Computed values

[HSE06+D3(BJ)] beta-PbO (Pbcm): theoretical direct band gap = 3.234 eV; vs lab value: PbO (P4/nmm): smallest direct gap = 2.84 eV (300 K, optical absorption)
[rVV10] lithium hafnate (Li2HfO3) (C2/m): theoretical direct band gap = 4.648 eV
[r2SCAN] GaAlS3 (Cc), (010)-oriented surface, 12.8 Å film: theoretical direct band gap = 2.554 eV
[PBEsol] InAl3As4 (Cm), (010)-oriented surface, 4.1 Å film: theoretical direct band gap = 1.990 eV